Calculated properties

Formula & Space group & Case & Method & Remark & Result & measured \\
\hline
Al2Ta & P6_222 & - & PBEsol & - & mean atomic volume 16 Å³ per atom & - \\
hawleyite (CdS) & - & - & HSE06@PBE & - & calculated Eg (direct) 1.896 eV & band gap 2.42 eV (sphalerite, 298 K) \\
SnMoS2Se2 & P-6m2 & - & rev-vdW-DF2 & without LO-TO splitting & highest optical phonon frequency at Γ 354 cm⁻¹ & - \\
W2Ni & Fm-3m & - & r2SCAN+rVV10 & - & N(E) within ~0.2 eV of EF 1.194 states/eV per atom; Fermi-surface average of vF 4.009 10⁵ m/s & - \\
Re2S3Se & P3m1 & at p = 1.5 GPa & r2SCAN+rVV10 & - & N(E) within ~0.2 eV of EF 0.866 states/eV per atom & - \\
VHfO4 & I-4m2 & - & PBE & - & N(E) within ~0.2 eV of EF 0.575 states/eV per atom; spin polarization near EF 99.81 %; maximum local spin moment 0.974 μ_B & - \\
CrTiC2 & R-3m & uniaxial strain ∥ [0001]: -3.6% & PBEsol & - & lowest optical-branch frequency at the BZ center (negative for an imaginary mode) 198.2 cm⁻¹ & - \\
Ga3InCu4O8 & P-3m1 & shear strain of +2.25% between the [11-20] and [0001] directions & r2SCAN & - & calculated Eg (direct) 1.632 eV & - \\
GaScYN3 & P3m1 & - & r2SCAN & - & compression modulus 197 GPa & - \\
Ga3InSe2S2 & P3m1 & - & PBE+D3(BJ) & - & ΔHf -0.6 eV per atom & - \\
zinc blende GaSb & F-43m & +2% (001) biaxial strain, out-of-plane dimension fixed & PET-MAD-S 1.6+D3(BJ) (machine-learned potential) & without LO-TO splitting & highest optical phonon frequency at Γ 215 cm⁻¹ & unstrained GaSb (zinc blende, F-43m): highest zone-centre phonon 225.6 cm⁻¹ (Raman scattering) \\
BeGeCTe & I2_12_12_1 & uniaxial strain ∥ [100]: -1.6% & r2SCAN & - & lattice parameter a 4.876 angstrom; unit-cell parameter b 5.049 angstrom; length of lattice vector c 10.90 angstrom; mass density 5.476 g/cc; mean NN distance 2.087 angstrom; shortest Te nearest-neighbour distance 2.541 angstrom & - \\
Zr2Ti3N5 & R-3m & - & r2SCAN & - & N(E) within ~0.2 eV of EF 0.373 states/eV per atom & - \\
VNbTa2O10 & Pm & uniaxial strain ∥ [100]: +1% & PBE & - & mean atomic volume 14 Å³ per atom & - \\
Mn2Cd4Se3Te3 & Pm & - & RPBE & doubtful: the gap is so narrow that the bands may be inverted & CBM effective mass 0.05 m_0 & - \\
PtSnS4 & P2/m & - & LDA & doubtful: it includes the strain energy of another functional's geometry & ΔHf -0.5 eV per atom & - \\